Computed values

| crystal | symmetry | case | theory | remark | result | experimental value |
|---|---|---|---|---|---|---|
| BaSnO3 | #148 | - | SevenNet-l3i5+D3(BJ) (machine-learned potential) | - | average volume per atom 16.5 Å3/atom | BaSnO3 (Pm-3m): volume = 13.87 Å³/atom (diffraction) |
| Ir6CoGa5 | #71 | neutral V_Ir defect (8-fold site), 24-atom cell, from the pure elements | DFT-HSE06 | doubtful: it includes the strain energy of another functional's geometry | energy of formation 1.13 eV | - |